With hybrid DFT (HSE06), we obtain for monoclinic MgZnW2O8 (No. 3) (+3% biaxial strain in (001), no Poisson relaxation) a calculated E_g of 4.3 eV.

With GW (G0W0 from PBE), we obtain for Y2ScIn3N6 (C2) (+2.4% uniaxial strain along [001]) a calculated E_g of 1.7 eV.

With DFT (PBE), we obtain for trigonal ZrTiCrN3 (No. 156) (at the lattice parameters of ZrTiMoN3) a calculated E_g of 0.0 eV.

With rev-vdW-DF2, we obtain for an atomically thin sheet of WMoO6 (ε_xx = +1.5%, other strain components zero, x ∥ shortest lattice vector) a calculated E_g of 0.9 eV.

With HSE03, we obtain for an atomically thin sheet of BiSbSeTe2 a calculated E_g of 1.0 eV.

With optB86b-vdW, we obtain for tetragonal BaZrO3 (No. 140) a calculated E_g of 3.2 eV. As measured, BaZrO3 (cubic perovskite, Pm-3m) has a band gap of 4.8 eV (powder, UV-visible spectroscopy).

With DFT (PBEsol), we obtain for tetragonal LaYSc2O6 (No. 123) a calculated E_g of 2.5 eV.

Calculations on hexagonal Ti (No. 191) (under 12 GPa) with DFT (PBE) yield a calculated E_g of 0.0 eV. Experimentally, Ti (hexagonal) at ambient pressure has a band gap of 0 eV (a metal, no gap).

With rSCAN, we obtain for orthorhombic BaCaZr2O6 (No. 25) (at the lattice parameters of BaSrZr2O6) a calculated E_g of 3.7 eV.

With PBE0@PBE, we obtain for trigonal W2SeTe3 (No. 156) (P3m1 configuration, 7% heteroatomic pairs) a calculated E_g of 1.8 eV.

With HSE06@PBE, we obtain for trigonal Mo2SSe2Te (No. 156) (biaxial ε_∥ = +0.75%, (0001) plane) a calculated E_g of 0.8 eV.

Calculations on MgPb2TeO6 (Fm-3m) with DFT (PBEsol) yield a calculated E_g of 2.5 eV.

Calculations on trigonal InGa3S4 (No. 156) (at the lattice parameters of InGa3Se4) with r2SCAN+D3(BJ) yield a calculated E_g of 1.1 eV.

Calculations on YSc2GaN4 (I4/mmm) (-2% biaxial strain in the (100) plane) with DFT (PBEsol) yield a calculated E_g of 0.3 eV.

With revTPSS, we obtain for tetragonal YNbO4 (No. 115) (under 6 GPa) a calculated E_g of 1.7 eV. When YNbO4 (monoclinic fergusonite, C2/c) at ambient pressure is measured, the band gap is 4.55 eV (powder, UV-vis diffuse reflectance).

With r2SCAN0, we obtain for rhombohedral CaTiO3 (No. 160) a calculated E_g of 4.9 eV. In experiments on CaTiO3 (Pnma), the band gap is 3.3 eV (powder, diffuse reflectance).

Calculations on rhombohedral InBAs2 (No. 146) with PBE+D3(BJ) yield a calculated E_g of 0.0 eV.

Calculations on tetragonal Sr2CuO2Br2 (No. 139) (ε_[001] = +0.75%, uniaxial) with PBE+D3(BJ) yield a calculated E_g of 0.0 eV.

With PBE+D3(BJ), we obtain for CdI2-type HfSe2 (+1.6% biaxial strain in (0001), no Poisson relaxation) a calculated E_g of 0.4 eV. In experiments on unstrained HfSe2 (1T octahedral layered, P-3m1), the band gap is 1.13 eV.

Calculations on HfO2 (Pca21) with GW (G0W0 from PBE) yield a calculated E_g of 5.9 eV. In the lab, HfO2 (phase not stated) shows a band gap of 5.9 eV.

Calculations on LuMgAlC2 (P-4m2) (on the lattice of LuCdAlC2) with DFT (PBE) yield a calculated E_g of 0.4 eV.

Calculations on tetragonal Li2HfWO6 (No. 83) with WC yield a calculated E_g of 2.2 eV.

With r2SCAN0+D4, we obtain for trigonal Hg3S2Se (No. 156) a calculated E_g of 0.6 eV.

Calculations on vacancy-ordered double perovskite Cs2TeCl6 (Fm-3m) (at 1 GPa) with DFT (PBE) yield a calculated E_g of 2.4 eV. In the lab, Cs2TeCl6 (Fm-3m) at ambient pressure shows an optical gap of 3.15 eV (powder, 300 K, UV-vis absorption).

Calculations on monoclinic PdPtNi2 (No. 10) (at the lattice parameters of CoPtNi2) with DFT (PBE) yield a calculated E_g of 0.0 eV.

With GW (G0W0 from PBE), we obtain for dolomite (CaMgC2O6) a calculated E_g of 8.3 eV.

With hybrid DFT (HSE06), we obtain for tetragonal In2PAs (No. 115) a calculated E_g of 0.6 eV.

Calculations on GaN (+1% biaxial strain in (0001), no Poisson relaxation) with HSE06@PBE yield a calculated E_g of 3.1 eV. As measured, unstrained GaN (2H, P63mc) has a band gap of 3.44 eV (direct).

Calculations on cubic InN (No. 216) (ε_[111] = -2%, uniaxial) with DFT (PBEsol) yield a calculated E_g of 0.0 eV. In the lab, unstrained InN (zincblende, F-43m) shows a band gap of 0.61 eV (direct).

Calculations on rhombohedral Na2ClBr (No. 166) (biaxial ε_∥ = -1%, (10-10) plane) with DFT (PBE) yield a calculated E_g of 4.2 eV.

With hybrid DFT (HSE06), we obtain for orthorhombic Al3B5N8 (No. 38) (under 6 GPa) a calculated E_g of 4.0 eV.

Calculations on VOCl (P2/c) with DFT-LDA yield a calculated E_g of 0.0 eV. Measurements on VOCl (Pmmn) find a band gap of 2.0 eV.